CrB-type CaSi, compare: elements / DFT (LDA) / volume in LDA 22.25 Å³ per atom / formation energy in LDA -0.630 eV per atom [lab value: volume 24.22 Å³/atom (diffraction), formation enthalpy -99.21 kJ/mol (powder, 298 K, Knudsen effusion mass spectrometry and microbalance)]
Fe2RuAl in F-43m, compare: mixture / DFT (LDA) / volume in LDA 11.62 Å³ per atom / formation energy in LDA -0.120 eV per atom / largest moment on an atom in LDA 2.28 μB
AlBGeO₄ in Pnma, compare: mixture / DFT (LDA) / volume in LDA 10.60 Å³ per atom / formation energy in LDA -2.615 eV per atom
FeNi2P2 in P-4m2, compare: mixture / DFT (LDA) / volume in LDA 11.25 Å³ per atom / formation energy in LDA -0.569 eV per atom
HfZr3 in Pm-3m, compare: mixture / DFT (LDA) / volume in LDA 21.35 Å³ per atom / formation energy in LDA 0.049 eV per atom
Li5Mg3Pd5Ge5 in R3m, compare: mixture / DFT (LDA) / volume in LDA 14.80 Å³ per atom / formation energy in LDA -0.567 eV per atom
CdNi₃Zn₂ in P4/mmm, compare: mixture / DFT (LDA) / volume in LDA 11.97 Å³ per atom / formation energy in LDA -0.190 eV per atom
AgBaH in Cmcm, compare: mixture / DFT (LDA) / volume in LDA 21.84 Å³ per atom / formation energy in LDA -0.364 eV per atom
SrAg4Sb2 in R-3m, compare: mixture / DFT (LDA) / volume in LDA 21.58 Å³ per atom / formation energy in LDA -0.319 eV per atom [lab value: volume 23.19 Å³/atom (295 K, diffraction)]
half-Heusler RuSbZr, compare: mixture / DFT (LDA) / volume in LDA 20.11 Å³ per atom / formation energy in LDA -0.575 eV per atom
Y5PdTe4 in R-3m, compare: mixture / DFT (LDA) / volume in LDA 26.63 Å³ per atom / formation energy in LDA -1.292 eV per atom
RbZrCl5 in C2/m, compare: mixture / DFT (LDA) / volume in LDA 25.72 Å³ per atom / formation energy in LDA -2.075 eV per atom
HMn₂N in P4/mmm, compare: elements / DFT (LDA) / volume in LDA 6.99 Å³ per atom / formation energy in LDA -0.379 eV per atom / largest moment on an atom in LDA 1.37 μB